Ba4SnSi3Ge4 (P1); PET-OMat-S (machine-learned potential); Voigt–Reuss–Hill shear modulus: 24.75 GPa; polycrystalline Young's modulus (Hill): 61.90 GPa; max. Γ phonon freq. (computed cell): 324.1 1/cm; E_mix (ref. BaSiGe and BaSnGe, both P2/c): 7.492 meV atom⁻¹; VRH Poisson's ratio: 0.251; longitudinal wave velocity of the polycrystalline aggregate: 3.845 km/s
SnPt3S8 (P2/m), sheet, 2 layers; HSE06+D3; average nearest-neighbor distance ⟨d_NN⟩: 2.384 Å; thickness excluding van der Waals radii: 8.425 Å; mean interlayer distance: 5.588 Å
Ga3BNAs3 (P1), neutral H interstitial, 32-atom cell, μ_i = μ_i(pure element); DFT (PBEsol); E_form: -0.32 eV
W2Mo2GeSi7 (P4mm), neutral Ge vacancy, 48-atom simulation cell; DFT (PBEsol); electronic density of states near the Fermi level (within about 0.4 eV): 0.254 states/eV per atom
zinc carbodiimide (R-3m), neutral Zn vacancy, 32-atom simulation cell; vdW-DF3-opt2 (remark: doubtful); calculated widest band gap in the vicinity of the Fermi level: 2.051 eV; calculated gap between the highest occupied and lowest unoccupied levels: 0.000 eV; vs experiment: undoped ZnCN2 (I-42d): band gap = 4.32 eV (indirect gap)
Zr2Ni3Sn2 (R3m), neutral Sn vacancy (7-fold site), 28-atom simulation cell; r2SCAN meta-GGA; mean radial shift ⟨Δr⟩ of the defect's first neighbours (negative if inward): -0.515 Å; maximum atomic displacement in the host lattice: 1.244 Å
orthorhombic-II hafnium dioxide, Li substituting for Hf, 1 in every 8 substituted; DFT (PBEsol); calculated widest band gap in the vicinity of the Fermi level: 3.504 eV; calculated gap between the highest occupied and lowest unoccupied levels: 0.000 eV; vs experiment: undoped HfO2 (phase not stated): band gap = 5.68 eV (approximate value)
FeRh2S4 (I41/amd), Br substituting for S, 1 in 16; DFT (PBEsol) (remark: doubtful: the run may have ended in a false, metastable or unconverged electronic or spin state); spin polarization near the Fermi level: -8.67 %
SrCa3SiGe (Pm); PET-OMat-S+D3(BJ) (machine-learned potential); volume: 28.0 Å3/atom
YCoSn(100) surface (Pnma), 14.4 Å thick film; DFT (PBEsol); E_vac − E_F: 4.34 eV
InGa3P2As2 (P-4m2), neutral H interstitial, 32-atom simulation cell; DFT-LDA; calculated widest band gap in the vicinity of the Fermi level: 0.395 eV; calculated gap between the highest occupied and lowest unoccupied levels: 0.000 eV
Ta2WMn (P4/mmm), (110) surface, 6.6 Å film; MACE-MPA-0 (machine-learned potential); surface energy: 2.74 J/m^2
Zr5GaSn2(101) surface (I4/mcm), 12.2 Å thick film; BEEF-vdW; E_vac − E_F: 3.76 eV
1T''-niobium(IV) telluride, Na substituting for Nb (site 2 of 2), 1 in every 9 substituted; r2SCAN meta-GGA; electronic density of states near the Fermi level (within about 0.4 eV): 0.471 states/eV per atom
Pd3Cu13 (Amm2), neutral Cu antisite on the Pd site (next to 11 Cu and 1 Pd), Pd-rich limit, 32-atom supercell; HSE06 hybrid DFT (remark: doubtful: it includes the strain energy of another functional's geometry); E_form: 0.65 eV
FrZnAs (P63/mmc), neutral As-on-Zn antisite, 24-atom cell, from the pure elements; r2SCAN+D3(BJ)-ATM; E_form: 1.14 eV
CaScSb (I4/mmm), (100) surface, 6.7 Å film; MACE-MPA-0 (machine-learned potential); surface energy: 0.78 J/m^2
Hf4NbMoC4N2 (C2); r2SCAN meta-GGA; ΔE_f: -0.96 eV/atom
PtGeS(100) surface (Pca2_1), 11.7 Å thick film; MVS; electron affinity (EA): 4.82 eV
RbLiGeF6(11-20) surface (P312), 10.4 Å thick film; r2SCAN+D3(BJ); calculated E_g (direct): 4.132 eV
Zn5S2SeTe2 (R3m); HSE06 hybrid DFT; ΔE_f: -0.75 eV/atom
K2SeSO8 (P1); HSE06 hybrid DFT (remark: doubtful: it relaxed to a cell whose proportions differ from the given one's by over 8%); ΔE_f: -1.27 eV/atom
Cd2MgZn5Te8 (Cm); DFT-LDA (remark: doubtful: it includes the strain energy of another functional's geometry); ΔE_f: -0.41 eV/atom
Hf2ZrSn2S10 (Cm); r2SCAN+D3(BJ); unit cell dimension a: 13.38 Å; lattice parameter b: 3.642 Å; c lattice constant: 14.12 Å